1. MgZnO2 (space group R-3m), (10-10) surface, 5.2 Å film: HSE06+D3(BJ) electron affinity 2.94 eV
2. AgRh (space group P4/mmm): optB86b-vdW density of states within about 0.4 eV of the Fermi level 1.303 states/eV per atom, spin polarisation near the Fermi level -22.60 %, largest spin moment on one atom 0.593 μB, Drude plasma energy (mean over directions) 6.407 eV, Drude plasma energy (in the basal plane) 6.901 eV, Drude plasma energy (along c) 5.281 eV
3. PtCu₃ (space group Pmmm), (1 1 0)-oriented surface, 8.7 Å slab: DFT-PBE (remark: doubtful) density of states within about 0.2 eV of the Fermi level 0.461 states/eV per atom
4. BaSr₂Ti₂SnO₉ (space group P3m1): DFT-PBEsol hole mass (harmonic mean over directions) 1.083 m_e
5. perovskite BaZrS3 (space group Pnma), (001) surface, 13.9 Å film: DFT-PBE (remark: doubtful: it includes the strain energy of another functional's geometry) surface energy 0.53 J/m2
6. CuAu-type InGaAs₂, Cd_{Ga} defect, on 1 of 8 sublattice sites: DFT (r2SCAN) (remark: doubtful) substitution energy 0.89 eV
7. Mo₂S₃Se (space group C2/m): HSE06@PBE calculated band gap 1.17 eV; vs expt.: Mo2S3Se (alloy, P63/mmc): optical gap = 1.79 eV (1 layer, photoluminescence)
8. Al₂AsP (space group P4̄m2): LAK volume 22.1 Å³/atom
9. scheelite-type ZrGeO₄, (0 0 1)-oriented surface, 7.9 Å slab: PET-OMat-S (machine-learned potential) surface energy 0.84 J/m2
10. Nb2WMoS8 (space group Cm): vdW-DF2 (remark: doubtful) density of states within about 0.4 eV of the Fermi level 0.444 states/eV per atom
11. 4H-SnS₂, 2D form, thickness of 2 layers: PBE+D3(BJ) ionization energy 6.73 eV; vs expt.: SnS2 (P-3m1): ionisation energy = 6.44 eV (single crystal, 300 K, slight surface contamination, possible band bending, XPS)
12. HfZrTi2Si4 (space group P-1), Ge substituting for Si (next to 1 Hf, 2 Si, 4 Ti and 2 Zr), 1 in 16: DFT (r2SCAN) lattice constant a 5.152 Å, lattice constant b 6.769 Å, lattice constant c 7.419 Å, mean distance from the doped site to its 9 nearest neighbours 2.682 Å, change in volume per atom 0.436 %
13. ZnLa₂TiO₆ (space group R3̄): DFT (LDA) calculated widest gap near the Fermi level 3.026 eV, calculated gap between filled and empty levels 3.026 eV; vs expt.: ZnLa2TiO6 (P21/c): band gap = 3.9 eV (powder, diffuse reflectance)
14. ZnSiO₃ (space group C2/m): DFT-PBE energy of formation -2.03 eV/atom; vs expt.: ZnSiO3 (phase not stated): formation enthalpy = -1260 kJ/mol (298 K)
15. ScGaAl₂SiO₈ (space group Cm): DFT-PBE volume 10.7 Å³/atom
16. Sc2YInAl2N6 (space group P1), C substituting for N (site 2 of 6), 8.33% C: r²SCAN+rVV10 net spin moment of the cell 1 μB, largest spin moment on one atom 0.401 μB
17. NiGa2S4 (space group P-3m1), sheet, 2 layers: PBE+D3(BJ) (remark: not the ground state) largest spin moment on one atom 1.276 μB
18. NaCl-type InTe, (1 1 0)-oriented surface, 13.1 Å slab: DFT-PBEsol (remark: doubtful) density of states within about 0.2 eV of the Fermi level 0.488 states/eV per atom
19. Ga₂Al₂GeO₈ (space group C2/m), (0 0 1)-oriented surface, 22.9 Å slab: DFT (r2SCAN) mean distance to the nearest neighbour 1.825 Å, distance between the film's outermost nuclei 22.12 Å, shortest distance between two atoms 1.731 Å
20. GeSe₂ (space group Fdd2), (0 1 0)-oriented surface, 22.1 Å slab: hybrid DFT (HSE06) electron affinity 4.44 eV
21. Bi2NbVO8 (space group I-4m2): DFT-PBEsol energy of formation -2.08 eV/atom
22. TaNbVN₃ (space group P3), neutral Va_{V} defect, 36-atom supercell, referenced to the pure elements: DFT (r2SCAN) defect formation energy 4.44 eV
23. Ru: DFT-PBE lattice constant a 2.722 Å, lattice constant c 4.287 Å, density 12.20 g/cm³, mean distance to the nearest neighbour 2.658 Å, shortest distance between two atoms 2.658 Å; vs expt.: a = 2.7, c = 4.28 Å (hcp), density = 12.45 g/cm³ (cph, 293 K)
24. CeIr₂Si₂ (space group Cmme), Ga_{Si} defect (5-fold site), on 1 of 12 sublattice sites: DFT (LDA) lattice constant a 5.808 Å, lattice constant b 5.818 Å, lattice constant c 9.772 Å, mean distance from the doped site to its 5 nearest neighbours 2.481 Å, change in volume per atom 0.693 %
25. NbW2 (space group I4/mmm), (001) surface, 14.5 Å film: PET-OMat-S (machine-learned potential) surface energy 4.17 J/m2
26. Ba₂YCu₃O₈ (space group P4/mmm), La_{Ba} defect, on 1 of 4 sublattice sites: WC (remark: doubtful: it includes the strain energy of another functional's geometry) substitution energy -3.06 eV
27. rutile TiO₂, (0 0 1)-oriented surface, 4.5 Å slab: WC ionization energy 5.35 eV; vs expt.: ionisation energy = 7.36 eV (single crystal, (001) face, photoelectron spectroscopy)
28. TaWMo₂ (space group P2/m): PET-OMat-S (machine-learned potential) bulk modulus 249 GPa
29. YInSc₂AlGaN₆ (space group C2): B3LYP calculated band gap 3.27 eV
30. Sc2Te3, sheet: DFT-PBEsol electron affinity 4.76 eV
31. NbW₃C₄ (space group Imm2), (1 0 0)-oriented surface, 7.4 Å slab: DFT-PBE mean distance to the nearest neighbour 2.121 Å, distance between the film's outermost nuclei 5.900 Å, shortest distance between two atoms 2.016 Å
32. GeSiN₂O (space group P2₁), (0 0 1)-oriented surface, 9.6 Å slab: revPBE ionization energy 6.16 eV